First-principles data

* B1 rubidium chloride: r2SCAN+rVV10 formation energy -2.28 eV per atom; vs experiment: formation enthalpy = -430.5 kJ/mol (298 K, thermochemical table)
* hashemite (barium chromate): r2SCAN meta-GGA formation energy -2.58 eV per atom; vs experiment: formation enthalpy = -342.2 kcal/mol, or -2.473 eV/atom (298 K)
* tetragonal Pt2TiMg (P4/mmm): r2SCAN+rVV10 formation energy -0.97 eV per atom
* SrZnAsF (P4/nmm): r2SCAN meta-GGA formation energy -2.12 eV per atom
* cubic BeCo2Si (Fm-3m): r2SCAN meta-GGA formation energy -0.49 eV per atom
* L12 NbRu3 (Pm-3m): r2SCAN meta-GGA formation energy -0.15 eV per atom
* tetragonal Cu2RhTi (I4/mmm): r2SCAN meta-GGA formation energy -0.42 eV per atom
* hexagonal SnPb3Zr5 (P63/mcm): r2SCAN meta-GGA formation energy -0.46 eV per atom
* triclinic CuZr3P8O28 (P1): PBE0 formation energy -2.44 eV per atom
* Mn13Al4Ge2Sb2O28 (C2/m): r2SCAN+U formation energy -2.29 eV per atom
* trigonal Nb4Ba5O15 (P-3m1), NM calculation: r2SCAN meta-GGA formation energy -3.21 eV per atom
* RbNa3Tl (Cmmm): r2SCAN+rVV10 formation energy -0.04 eV per atom
* orthorhombic SnAu2BaSe4 (I222): HSE06 hybrid DFT formation energy -0.82 eV per atom
* orthorhombic Mo3V2TiB4 (Amm2): r2SCAN meta-GGA formation energy -0.71 eV per atom
* orthorhombic AgHf2N (Cmcm): HSE06 hybrid DFT formation energy -0.95 eV per atom
* orthorhombic InLaSrO4 (Pnma): r2SCAN meta-GGA formation energy -2.82 eV per atom
* orthorhombic ordered Ga0.2Al0.8Sb (Imm2): HSE06+D3 formation energy -0.18 eV per atom
* trigonal BaAg2MnAs2O8 (P-3): r2SCAN+rVV10 formation energy -1.64 eV per atom
* AgCu2TaS4 (P-42m): HSE06 hybrid DFT formation energy -0.72 eV per atom
* Ca3MoO6 (R-3): r2SCAN meta-GGA formation energy -2.95 eV per atom
* monoclinic ordered Sr0.75Ca0.25Ag (Pm): r2SCAN meta-GGA formation energy -0.29 eV per atom
* MgSr2Ge2O7 melilite: HSE06 hybrid DFT formation energy -2.47 eV per atom
* orthorhombic Ga2MgSc (Amm2): r2SCAN meta-GGA formation energy -0.44 eV per atom
* orthorhombic ScAgBaTe3 (Cmcm): r2SCANh formation energy -1.40 eV per atom